Task: estimate the PBEsol result for Ti3WC4 (11-20) [R-3m] (4.6 Å film).
Answer: D(E) averaged from about 0.2 eV below to about 0.2 eV above EF 0.549 states/eV per atom

Q: What does HSE06@PBE give for a sheet of Janus SnSSe [P3m1] (2 layers)?
A: The theoretical energy band gap is 1.4 eV.
In the lab, SnSSe (alloy, P-3m1) shows a band gap of 1.59 eV (nanostructure, diffuse reflectance).

Q: What does PET-MAD-S 1.6+D3(BJ) (machine-learned potential) give for a two-dimensional structure of InS [P6_3/mmc] (4 layers)?
A: The cleavage energy is 0.3 J/m^2.

Task: estimate the r2SCAN result for an indium atom occupying a copper lattice site (In(Cu)) (8-fold site) in Cu2SeTe [Pmm2] (1 in 16) (remark: doubtful: it includes the strain energy of another functional's geometry).
Answer: substitution energy E_sub -0.7 eV

Task: estimate the PBEsol result for RuMnP2 (100) [Pmn2_1] (4.4 Å film) (remark: doubtful).
Answer: mean nearest-neighbor separation 2.215 Å, distance between the top and bottom atomic planes of the slab 3.091 Å and smallest interatomic separation 2.049 Å

Q: What does TPSS give for AlGaO3 (11-20) [R3m] (7.7 Å film)?
A: The EA is 4.4 eV.

Task: estimate the PBE result for SnGa2Pt9 [P-3m1].
Answer: D(E) averaged from about 0.4 eV below to about 0.4 eV above EF 0.485 states/eV per atom

Task: estimate the r2SCAN result for NiPdSi2 (010) [Pmmn] (8.2 Å film).
Answer: vacuum work function 4.9 eV

Q: What does LDA (VWN) give for a two-dimensional structure of AlB2N3 (remark: doubtful: it includes the strain energy of another functional's geometry)?
A: The ΔE_mix vs. isostructural 2D BN and 2D AlN is 122.0 meV/atom.

Task: estimate the PBE result for ZrSi2 (110) [Fddd] (6.6 Å film).
Answer: mean nearest-neighbor separation 2.504 Å, distance between the top and bottom atomic planes of the slab 5.680 Å and smallest interatomic separation 2.402 Å

Q: What does PBEsol give for a neutral K vacancy in KTaO3 [Pm-3m] (35-atom cell, from the pure elements)?
A: The energy of formation is 4.5 eV.

Task: estimate the rev-vdW-DF2 result for Sb substituting for Te (site 3 of 3) in W2SeTe3 [P3m1] (1 in 12) (remark: doubtful).
Answer: substitution energy E_sub 1.1 eV

Task: estimate the r²SCAN+D3(BJ) result for NbGaS2Se2 [Pm].
Answer: mean atomic volume 23 Å3/atom

Q: What does PBE+D3(BJ) give for a tellurium atom occupying an antimony lattice site (Te(Sb)) in Ga3PAsSb [P3m1] (1 in 4) (remark: doubtful: it includes the strain energy of another functional's geometry)?
A: The substitution energy E_sub is 0.0 eV.

Q: What does PBE give for VNb5N3 (010) [Cm] (9.1 Å film)?
A: The vacuum work function is 3.8 eV.

Q: What does PBEsol give for Sn4S5TeSe2 [Cm]?
A: The D(E) averaged from about 0.4 eV below to about 0.4 eV above EF is 0.179 states/eV per atom.

Q: What does PBEsol give for MnCrSb2 [Pnnm] (remark: doubtful: the average over energy may be far from the value at the Fermi level itself, and can even change the other way)?
A: The near-EF spin polarization is -8.17 %.

Q: What does MEAM (force field) give for L10 PtFe (101) [P4/mmm] (17.5 Å film)?
A: The γ_surf is 2.3 J/m^2.

Q: What does optB88-vdW give for a two-dimensional structure of HfSeTe [P3m1] (3 layers) (remark: doubtful)?
A: The vacuum work function is 5.0 eV.

Q: What does r²SCAN+D3(BJ) give for a neutral aluminum self-interstitial (Al(i)) in wurtzite AlN (36-atom cell) (remark: doubtful)?
A: The total spin moment per cell is 1 Bohr magnetons.

Task: estimate the revPBE result for a (110) film of Li2GaPTe (about 10 Å thick (on the ordered crystal's own axes), with Cu for the outermost Li).
Answer: vacuum work function 4.8 eV

Q: What does r2SCAN give for the (001) face of hübnerite (WMnO4) (5.0 Å film)?
A: The largest single-site spin moment (m_max) is 4.430 Bohr magnetons.

Q: What does PBEsol+D3(BJ) give for GaAl2B3N3As3 [P-62m]?
A: The CBM effective mass is 0.26 m0.

Q: What does PBE give for CdZnGe2O6 [R3]?
A: The a-axis length is 5.125 Å and the c-axis length is 14.65 Å.

Q: What does PBEsol give for HgTe (100) [I-4m2] (14.7 Å film)?
A: The vacuum work function is 4.6 eV.
As measured, HgTe (F-43m) has a work function of 5.9 eV.

Q: What does PBE give for AlInSb2 (11-20) [R3m] (9.0 Å film)?
A: The EA is 3.9 eV.

Q: What does PBEsol give for HfZrSi2 [Pmn21]?
A: The D(E) averaged from about 0.2 eV below to about 0.2 eV above EF is 0.237 states/eV per atom.

Task: estimate the LDA result for C54 TiSi2 (001) [Fddd] (6.4 Å film).
Answer: vacuum work function 3.8 eV
In experiments on TiSi2 (Fddd), the work function is 3.95 eV.

Task: estimate the HSE06@PBE result for a two-dimensional structure of GaInSe2 [Cm] (2 layers) (remark: doubtful).
Answer: EA 4.1 eV

Q: What does PET-OMAD-S (machine-learned potential) give for Zn3SeTe2 (11-20) [P3m1] (8.5 Å film)?
A: The γ_surf is 0.3 J/m^2.

Q: What does r2SCAN give for neutral copper at an interstitial site (Cu(i)) in Lu2Y2La2O9 [P3m1] (45-atom cell)?
A: The largest single-site spin moment (m_max) is 0.053 Bohr magnetons.

Task: estimate the HSE06@PBE result for Al2GaP2As (010) [Imm2] (3.9 Å film).
Answer: theoretical energy band gap 2.8 eV